Calculated properties

r²SCAN+rVV10 run on hexagonal TaMnSe2Te2 [P-6m2] (remark: not the ground state) finished: near-Fermi-level density of states (DOS, window half-width ≈ 0.4 eV) = 0.460 states/eV per atom, spin polarisation near the Fermi level = 25.30 %, maximum local spin moment = 3.426 Bohr magnetons
r2SCAN run on monoclinic V2Nb4C3(110) surface [C2/m], thickness t = 12.0 Å finished: near-Fermi-level density of states (DOS, window half-width ≈ 0.2 eV) = 0.579 states/eV per atom
HSE06@PBE run on tetragonal ZrO2(100) surface [P42/nmc], thickness t = 3.6 Å finished: calculated bandgap = 5.4 eV; vs experiment: bulk ZrO2 (tetragonal, P42/nmc): band gap 5.8 eV
MACE-MPA-0 (machine-learned potential) run on monoclinic HfSiO4 [P21/c] finished: heat of formation = -3.1 eV atom⁻¹; vs experiment: HfSiO4 (I41/amd): formation enthalpy -2050 kJ/mol (powder, 298 K, drop solution calorimetry)
HSE06 run on orthorhombic Ga3In2P2Sb3 [Imm2] (remark: doubtful: it includes the strain energy of another functional's geometry) finished: formation energy referenced to the Imm2 phases of In5P2Sb3 and Ga5P2Sb3 = -6.365 meV per atom
r²SCAN+D3(BJ)-ATM run on GeSiO4 [Cmmm], (100) surface, 9.2 Å film finished: surface energy γ = 1.6 J/m^2
LDA run on WMoS4 [R3m], neutral S-on-W antisite, 24-atom cell finished: calculated largest spacing between adjacent energy levels near the Fermi level = 0.245 eV, calculated E_LUMO − E_HOMO = 0.000 eV; vs experiment: Mo0.5W0.5S2 (R3m): optical gap 1.87 eV (nanostructure, 1 layer, 295 K, reflectance contrast)
RPBE run on MnP-type NiSi(001) surface, thickness t = 8.5 Å (remark: doubtful: it includes the strain energy of another functional's geometry) finished: surface energy γ = 1.9 J/m^2